{"compound": "In3AlP2Sb2", "space_group": "Amm2", "system": "under uniaxial strain of -1% in the [100] direction", "method": "PBEsol", "calculated band gap Eg [eV]": 0.00}
{"compound": "Ag3CuSe2", "space_group": "R32", "system": "under biaxial strain of -1% in the (11-20) plane", "method": "HSE06", "calculated band gap Eg [eV]": 0.48}
{"compound": "Na2ZrSeO6", "space_group": "R-3", "system": "on the lattice of Na2ZrTeO6", "method": "HSEsol", "calculated lowest direct band-gap energy E_dir [eV]": 2.711}
{"compound": "Re3Ge", "space_group": "I4/mmm", "method": "PBEsol", "D(E) averaged from about 0.2 eV below to about 0.2 eV above EF [states/eV per atom]": 1.156, "mean Fermi velocity ⟨vF⟩ [10⁵ m/s]": 3.954}
{"compound": "Fe2Pd8Ni", "space_group": "C2/m", "method": "EAM (force field)", "remark": "without LO-TO splitting", "highest Γ-point phonon frequency [1/cm]": 220}
{"compound": "titanite-type CaSi2O5", "method": "PBEsol", "bulk modulus K [GPa]": 171, "observed": "bulk modulus = 178.2 GPa (titanite structure, A2/a, isothermal, high-pressure phase, K' fixed at 4, high-pressure X-ray diffraction)"}
{"compound": "rocksalt gallium telluride", "space_group": "Fm-3m", "system": "under uniaxial strain of +1.5% in the [001] direction", "method": "MACE-MPA-0 (machine-learned potential)", "volume [Å³/atom]": 26.2, "observed": "unstrained GaTe (C2/m): volume = 29.94 Å³/atom (diffraction)"}
{"compound": "Sr2Al2O5", "space_group": "Immm", "method": "PBEsol", "volume [Å³/atom]": 19.7}
{"compound": "MgAg2SnTe3Se", "space_group": "Ama2", "method": "r²SCAN", "remark": "doubtful: the gap is so narrow that the bands may be inverted", "average electron effective mass [m_0]": 0.07}
{"compound": "C2H3InClN", "space_group": "P21/m", "system": "at p = 0.5 GPa", "method": "HSE06+D3", "calculated band gap Eg [eV]": 1.38}
{"compound": "1T-NbTe2", "space_group": "P-3m1", "system": "-1.6% uniaxial strain along [11-20]", "method": "optB88-vdW", "D(E) averaged from about 0.2 eV below to about 0.2 eV above EF [states/eV per atom]": 0.701, "mean Fermi velocity ⟨vF⟩ [10⁵ m/s]": 4.068, "E_strained − E_unstrained [meV per atom]": 1.923, "axial stress under uniaxial loading (tensile positive) [GPa]": -1.371}
{"compound": "Mn3FePd2", "space_group": "P4/mmm", "method": "MACE-MPA-0 (machine-learned potential)", "heat of formation [eV/atom]": -0.08}
{"compound": "Y12AlSn3", "space_group": "P4/mmm", "method": "BEEF-vdW", "D(E) averaged from about 0.4 eV below to about 0.4 eV above EF [states/eV per atom]": 1.280}
{"compound": "SrGe2I6", "space_group": "C2/m", "system": "+2% biaxial strain in the (001) plane", "method": "B3LYP", "calculated band gap Eg [eV]": 3.32}
{"compound": "TaW3S8", "space_group": "Imm2", "system": "at p = 3 GPa", "method": "r²SCAN+D3(BJ)", "unit-cell parameter a [Å]": 3.194, "length of lattice vector b [Å]": 23.44, "unit cell dimension c [Å]": 5.538, "ρ [g/cc]": 7.921, "avg. NN distance rNN [Å]": 2.404, "average W-site bond length (6 nearest neighbors) [Å]": 2.403}
{"compound": "BaSrCa2Se8", "space_group": "P422", "method": "M08-SO", "calculated lowest direct band-gap energy E_dir [eV]": 3.833}
{"compound": "K2CN2", "space_group": "C2/m", "method": "r²SCAN", "volume [Å³/atom]": 17.9}
{"compound": "CrIr", "space_group": "P4/mmm", "method": "PBEsol", "ρ [g/cc]": 15.87, "avg. NN distance rNN [Å]": 2.614, "unit-cell parameter a [Å]": 2.645, "unit cell dimension c [Å]": 3.653, "average Ir-site bond length (12 nearest neighbors) [Å]": 2.624}
{"compound": "Y2Cu4Bi5", "space_group": "I4/mmm", "method": "r²SCAN+rVV10", "volume [Å³/atom]": 23.0}
{"compound": "AuZn2Ga", "space_group": "P4/mmm", "method": "AM05", "D(E) averaged from about 0.2 eV below to about 0.2 eV above EF [states/eV per atom]": 0.279, "mean Fermi velocity ⟨vF⟩ [10⁵ m/s]": 9.912}
{"compound": "Zr3IrCo2", "space_group": "P-3m1", "method": "PBEsol", "volume [Å³/atom]": 16.3}
{"compound": "Fe7Sn", "space_group": "I4/mmm", "method": "PBEsol", "unit-cell parameter a [Å]": 4.022, "unit cell dimension c [Å]": 11.90, "ρ [g/cc]": 8.793, "avg. NN distance rNN [Å]": 2.464, "distance from tin to the closest atom in its first coordination shell [Å]": 2.581, "maximum first-shell Sn–neighbour separation r_max [Å]": 2.973}
{"compound": "MgZrSi2O7", "space_group": "C2", "method": "DD-r²SCANH", "calculated band gap Eg [eV]": 7.96}
{"compound": "Ba2PbBr3I3", "space_group": "P-62m", "method": "HSE06", "calculated band gap Eg [eV]": 3.77}
{"compound": "Rb2Pt3S4", "space_group": "Fmmm", "system": "-3% biaxial (001) strain at constant perpendicular cell length", "method": "LDA", "remark": "doubtful", "hole effective mass (harmonic mean over directions) [m_0]": 0.736}
{"compound": "Nb2C (diniobium carbide)", "space_group": "P-3m1", "system": "under biaxial strain of +2% in the (11-20) plane", "method": "HSEsol", "calculated band gap Eg [eV]": 0.00, "observed": "unstrained NbC0.5 (alloy, orthorhombic): band gap = 0 eV (a metal, no gap)"}
{"compound": "Mg2MoO5", "space_group": "Cmcm", "method": "RS-DDH", "calculated band gap Eg [eV]": 3.52}
{"compound": "Ta2WCo5", "space_group": "Pmmm", "system": "at p = 8 GPa", "method": "r²SCAN", "D(E) averaged from about 0.2 eV below to about 0.2 eV above EF [states/eV per atom]": 0.827}
{"compound": "Ni7Co", "space_group": "R-3m", "method": "PBEsol", "D(E) averaged from about 0.2 eV below to about 0.2 eV above EF [states/eV per atom]": 1.512, "spin polarization near the Fermi level [%]": -67.73, "max. atomic spin moment ms [Bohr magnetons]": 1.893}
{"compound": "C8H6N2S6", "space_group": "P21/c", "system": "at p = 1.5 GPa", "method": "PET-OMat-S+D3(BJ) (machine-learned potential)", "lowest optical phonon frequency at Γ (imaginary shown as negative) [1/cm]": 59.14}
{"compound": "C2Cl2FNS", "space_group": "P212121", "system": "under biaxial strain of +2.4% in the (001) plane", "method": "r²SCAN+D3(BJ)", "volume [Å³/atom]": 20.2, "observed": "unstrained C2Cl2FNS (P212121): volume = 20.56 Å³/atom (193 K, diffraction)"}
{"compound": "4H-Ag", "space_group": "P63/mmc", "system": "-2% uniaxial strain along [0001]", "method": "MACE-MPA-0 (machine-learned potential)", "E_strained − E_unstrained [meV per atom]": 2.546, "axial stress under uniaxial loading (tensile positive) [GPa]": -2.267}